Formula & Space group & System & measured & Theory & Remark & Result \\
\hline
trigonal Y$_{3}$PdAg$_{2}$ & No. 164 & - & - & r²SCAN & - & DOS near E$_{F}$ (about ±0.2 eV) 0.627 states/eV per atom \\
wurtzite ZnTe & - & +1% (11$\bar{2}$0) biaxial strain & unstrained ZnTe (zinc blende, F-43m): highest zone-centre phonon = 177 cm⁻¹ (single crystal, 300 K, off-resonance Raman) & PBEsol+D3(BJ) & without LO-TO splitting & highest Γ-point phonon frequency 199 1/cm \\
CuAu-ordered GaAlAs$_{2}$ & - & pressurized to 1 GPa & - & GFN1-xTB (tight binding) & - & V/N 22.4 Å^3/atom \\
Mg3ZnO4 & R-3m & -1.6% uniaxial strain along [1-100] & - & PBEsol & without LO-TO splitting & highest Γ-point phonon frequency 657 1/cm \\
monoclinic Na$_{4}$AuIBrCl & No. 10 & ε_[001] = +0.8%, uniaxial & - & LDA & - & V/N 24.7 Å^3/atom \\
Sr2CaO3 & P-3m1 & +1% biaxial strain in the (0001) plane & - & r²SCAN & - & V/N 16.3 Å^3/atom \\
MoIr3 & P63/mmc & +0.75% biaxial strain in the (0001) plane & - & PBEsol & - & DOS near E$_{F}$ (about ±0.2 eV) 0.592 states/eV per atom; total energy per atom referenced to zero strain 3.524 meV/atom; half-trace of the in-plane stress tensor (compression negative) 5.296 GPa \\
trigonal Al$_{2}$GaN$_{2}$As & No. 156 & - & - & HSE06 & - & lowest optical-branch frequency at the BZ center (negative for an imaginary mode) 80.72 1/cm \\
SrAl2C2 & P-3m1 & - & - & PBEsol & - & electron effective mass m* 0.34 mₑ \\
trigonal ZrSnS$_{2}$Te$_{2}$ & No. 156 & - & - & HSE06+D3(BJ) & - & elastic stiffness c33 42.48 GPa; elastic stiffness c44 17.28 GPa; Poisson's ratio ν$_{H}$ in the Hill approximation 0.266 \\
Ag3TeF & R3 & - & - & r2SCAN+D3(BJ) & doubtful: it includes the strain energy of another functional's geometry & ΔE$_{f}$ -0.48 eV/atom \\
CsCaAs & P4/nmm & - & - & WC & - & calculated minimum direct band gap 1.737 eV \\
orthorhombic Ti$_{2}$Ta & No. 63 & lattice fixed to that of Ti$_{2}$V & - & r²SCAN & - & DOS near E$_{F}$ (about ±0.2 eV) 0.995 states/eV per atom \\
tetragonal Pd$_{4}$Au$_{3}$Al & No. 139 & - & - & LDA & - & V/N 14.9 Å^3/atom \\
rhombohedral LaIn$_{4}$AgS$_{8}$ & No. 160 & - & - & PET-OMAD-S (machine-learned potential) & - & V/N 23.7 Å^3/atom \\
trigonal SrLaCu$_{2}$Sb$_{2}$ & No. 164 & - & - & r²SCAN & - & a 4.446 Å; cell parameter along the c axis 8.936 Å; ρ 6.483 g/cm3; average nearest-neighbor distance 2.828 Å \\
rhombohedral Cs$_{3}$Rb$_{2}$AuSb$_{2}$ & No. 166 & - & - & N12 & - & calculated energy gap 0.69 eV \\
TaAs & I41md & at 12 GPa & - & PBEsol & - & V/N 16.1 Å^3/atom \\
rhombohedral HfNbC$_{2}$ & No. 166 & +1% (11$\bar{2}$0) biaxial strain & - & PBEsol & - & average band velocity magnitude at E$_{F}$ 6.295 10⁵ m/s; orientationally averaged unscreened plasma frequency 5.712 eV; direction-averaged resistivity scaling figure of merit (ρ$_{0λ}$) 10.38 10⁻¹⁶ Ω m²; total energy per atom referenced to zero strain 4.333 meV/atom; half-trace of the in-plane stress tensor (compression negative) 5.947 GPa \\
trigonal In$_{2}$GaAlN$_{4}$ & No. 156 & - & - & LDA & - & calculated energy gap 0.53 eV \\
orthorhombic LaCu$_{2}$Pt$_{3}$ & No. 65 & - & - & PBEsol & - & intrinsic resistivity at 300 K 17.2 uOhm cm \\
InGaP2 & Cmmm & at 6 GPa & InGaP2 (phase not stated): band gap = 1.83 eV (p-type) & B1WC & - & calculated energy gap 1.91 eV \\
tetragonal SrSe$_{2}$ & No. 139 & - & - & SevenNet-0 (machine-learned potential) & - & V/N 31.2 Å^3/atom \\
tetragonal MgZrGa$_{2}$ & No. 123 & - & - & PBEsol & without LO-TO splitting & highest Γ-point phonon frequency 304 1/cm \\